{"compound": "Ba2ZrTiO6", "space_group": "P4/mmm", "method": "PBEsol0", "calculated energy gap [eV]": 4.0, "observed": "Ba2ZrTiO6 (alloy, Pm-3m): band gap 3.3 eV (diffuse reflectance)"}
{"compound": "Hf3Ti5N8", "space_group": "P2/m", "system": "+1% biaxial strain parallel to (001)", "method": "r2SCAN", "electronic density of states near the Fermi level (within about 0.4 eV) [states/eV per atom]": 0.394, "ΔE vs. the undeformed cell [meV per atom]": 3.196, "average in-plane stress (tensile positive) [GPa]": 5.169}
{"compound": "Fe6TeSe5", "space_group": "R32", "method": "PBE", "maximum spin magnetic moment on a single atom [Bohr magnetons]": 2.745}
{"compound": "honeycomb sodium iridate", "method": "MACE-MPA-0 (machine-learned potential)", "atomic volume [Å3/atom]": 12}
{"compound": "MgHgI4", "space_group": "P-4m2", "method": "PBE+D3", "remark": "without LO-TO splitting", "highest-frequency Γ mode without LO–TO splitting [cm⁻¹]": 319}
{"compound": "LaFeNi4", "space_group": "P-6m2", "system": "ε_biax = +2.25% in the (0001) plane, all other strains zero", "method": "PBEsol", "magnetic moment [μB per atom]": 0.7}
{"compound": "Rb2PtS2", "space_group": "Immm", "system": "uniaxially strained by -1.2% along [100]", "method": "HSE06@PBE", "calculated energy gap [eV]": 2.3}
{"compound": "WMoN2", "space_group": "P-3m1", "system": "+0.8% biaxial strain parallel to (0001)", "method": "PBE", "unit-cell edge length a [angstrom]": 2.882, "lattice constant c [angstrom]": 5.716, "D_calc [g/cm^3]": 12.43, "nearest-neighbor distance averaged over all atoms [angstrom]": 2.190, "shortest Mo–neighbor distance in the first coordination shell [angstrom]": 2.200, "largest Mo–ligand distance in the first coordination shell [angstrom]": 2.200}
{"compound": "InGaAl8P10", "space_group": "Cm", "method": "PBE", "directionally averaged hole effective mass (harmonic mean) [m0]": 0.479}
{"compound": "DyNiSb", "space_group": "F-43m", "method": "RPBE", "magnetic moment [μB per atom]": 1.7}
{"compound": "PtCu3Al8", "space_group": "C222", "system": "+1.5% biaxial strain in the (001) plane", "method": "LDA", "electronic density of states near the Fermi level (within about 0.4 eV) [states/eV per atom]": 0.388}
{"compound": "BaSrHf2O6", "space_group": "Fm-3m", "method": "revPBE", "calculated min. direct gap [eV]": 3.802}
{"compound": "orthorhombic PtSi", "space_group": "Pnma", "system": "+3% biaxial strain in the (001) plane, other dimensions held", "method": "PBE", "remark": "doubtful", "ΔE vs. the undeformed cell [meV per atom]": 29.30}
{"compound": "Ba2TiO4", "space_group": "I4/mmm", "method": "PBE", "atomic volume [Å3/atom]": 16, "observed": "Ba2TiO4 (P21/c): volume 17.61 Å³/atom (diffraction)"}
{"compound": "TaNbN2", "space_group": "P-6", "method": "PBE", "electronic density of states near the Fermi level (within about 0.4 eV) [states/eV per atom]": 0.124}
{"compound": "RuRh2CoAl4", "space_group": "P4mm", "method": "r2SCAN", "electronic density of states near the Fermi level (within about 0.2 eV) [states/eV per atom]": 0.265}